{"compound": "Cs2HfBrCl4I", "space_group": "I4mm", "method": "r²SCAN", "average volume per atom [Å³ per atom]": 35.4}
{"compound": "TaPd3", "space_group": "P6_3/mmc", "system": "(10-10) face, 14.2-Å-thick slab", "method": "r²SCAN", "surface energy σ [J/m^2]": 1.81}
{"compound": "AgCuSb", "space_group": "P4/nmm", "system": "As-for-Sb substitution (As(Sb)), 1-in-8 replacement", "method": "r²SCAN", "electronic density of states near the Fermi level (within about 0.4 eV) [states/eV per atom]": 0.307}
{"compound": "Al5PSb4", "space_group": "R3m", "system": "(11-20) surface, 4.3 Å film", "method": "PBEsol", "calculated minimum direct energy gap [eV]": 1.634}
{"compound": "Zn3S2Te", "space_group": "Imm2", "system": "neutral Te vacancy (V(Te)), pure-element reservoirs, 30-atom supercell", "method": "PBEsol", "ΔE_f [eV]": 2.43}
{"compound": "Mn2Fe2Co", "space_group": "Cm", "method": "PBEsol", "cell parameter a [angstrom]": 4.196, "cell length b [angstrom]": 2.420, "cell length c [angstrom]": 10.00, "density [g/cm^3]": 9.265, "mean NN distance [angstrom]": 2.392, "avg. distance from Co to its 12 NNs [angstrom]": 2.431}
{"compound": "RhCo6Ni2Al3", "space_group": "Fmmm", "system": "neutral Rh-on-Co antisite (next to 4 Al, 4 Co, 2 Ni and 2 Rh), 36-atom cell", "method": "PBEsol", "remark": "doubtful: it relaxed to a cell whose proportions differ from the given one's by over 8%", "electronic density of states near the Fermi level (within about 0.4 eV) [states/eV per atom]": 1.182, "DOS spin polarization near E_F [%]": -42.23, "total spin moment per cell [μB]": 23.9, "largest atomic spin magnetic moment [μB]": 1.310}
{"compound": "beta-InSe", "space_group": "P63/mmc", "system": "Hg substituting for In, 1 in 16", "method": "r2SCAN+D3(BJ)", "remark": "doubtful: the moment doesn't fit the electron count, so bands are partly filled on this k-mesh", "total spin moment per cell [μB]": 0.556, "largest atomic spin magnetic moment [μB]": 0.040}
{"compound": "SrMnIrP2", "space_group": "I-4m2", "system": "(100) surface, 5.9 Å film", "method": "r²SCAN", "net spin moment [μ_B/atom]": 0.60}
{"compound": "RbLiZnO2", "space_group": "C2/m", "system": "Au-for-Zn substitution (Au(Zn)), 1-in-6 replacement", "method": "r²SCAN", "total spin moment per cell [μB]": 1, "largest atomic spin magnetic moment [μB]": 0.332}
{"compound": "wurtzite GaP", "space_group": "P63mc", "system": "Se substituting for Ga, 6.25% Se", "method": "revPBE0", "remark": "doubtful", "calculated maximum gap around the Fermi energy [eV]": 1.235, "experimental value": "GaP (wurtzite, P63mc): band gap = 2.13 eV (nanostructure, 4 K)"}
{"compound": "MgRuIrGe", "space_group": "F-43m", "system": "neutral antisite Ru on the Ir sublattice (Ru(Ir)), pure-element reservoirs, 32-atom supercell", "method": "r²SCAN", "ΔE_f [eV]": 0.74}
{"compound": "ScGe", "space_group": "Pnma", "system": "(001) face, 5.4-Å-thick slab", "method": "r²SCAN", "electronic density of states near the Fermi level (within about 0.2 eV) [states/eV per atom]": 0.875}
{"compound": "YbGdCu4", "space_group": "I-4m2", "method": "PBEsol", "remark": "4f moments left out", "net spin moment [μ_B/atom]": 1.19}
{"compound": "Li2NiO6I", "space_group": "R3", "system": "Co substituting for Ni, 1 in 4", "method": "r²SCAN", "electronic density of states near the Fermi level (within about 0.4 eV) [states/eV per atom]": 0.300, "DOS spin polarization near E_F [%]": -35.38, "total spin moment per cell [μB]": 12.99, "largest atomic spin magnetic moment [μB]": 3.129}
{"compound": "Mg2Ni3In3", "space_group": "P6_3/mcm", "system": "neutral H in an interstitial position (H(i)), pure-element reservoirs, 32-atom supercell", "method": "PBEsol", "ΔE_f [eV]": -0.26}